At the GW (G0W0 from PBEsol) level, InGaAlP3 (space group P3m1, No. 156) (-2% (0001) biaxial strain) shows a calculated electronic band gap of 1.71 eV.
At the vdW-DF-cx level, MgZnO2 (space group R-3m, No. 166) shows a calculated electronic band gap of 2.59 eV. Measurements on MgZnO2 (alloy, P63mc) find a band gap of 4.5 eV (film).
According to DFT-PBE, RbCuGaN2 (space group P-4m2, No. 115) has a calculated electronic band gap of 0.00 eV.
According to DFT-PBEsol, SnSi2Ge3 (space group Imm2) has a calculated electronic band gap of 0.19 eV.
At the r2SCAN+SOC level, AuBr (space group Fm-3m) shows a calculated electronic band gap of 0.00 eV.
According to DFT-HSE06, Sr2ZrTiO6 (space group Pmm2, No. 25) (at a pressure of 8 GPa) has a calculated electronic band gap of 3.78 eV.
According to DFT-PBEsol, Ga3As2N5 (space group I-4m2, No. 119) has a calculated electronic band gap of 0.00 eV.
At the vdW-DF2 level, ZrHf3Si4 (space group Pmm2, No. 25) (at a pressure of 3 GPa) shows a calculated electronic band gap of 0.00 eV.
According to DFT-PBE, Mg14SiAs (space group Amm2, No. 38) has a calculated electronic band gap of 0.00 eV.
According to AM05, CdHgTe2 (space group Pmc21, No. 26) (remark: doubtful: the gap is so narrow that the bands may be crossed or inverted) has a calculated electronic band gap of 0.10 eV.
According to DFT-PBE, MnNbP2 (space group P-3m1) (at 4.5 GPa) has a calculated electronic band gap of 0.00 eV.
At the GW (G0W0 from PBE) level, rutile TiO2 (space group P42/mnm) (+1.5% biaxial strain in the (001) plane, other dimensions held) shows a calculated electronic band gap of 3.16 eV. Measurements on unstrained TiO2 (rutile, P42/mnm) find a band gap of 3.0 eV.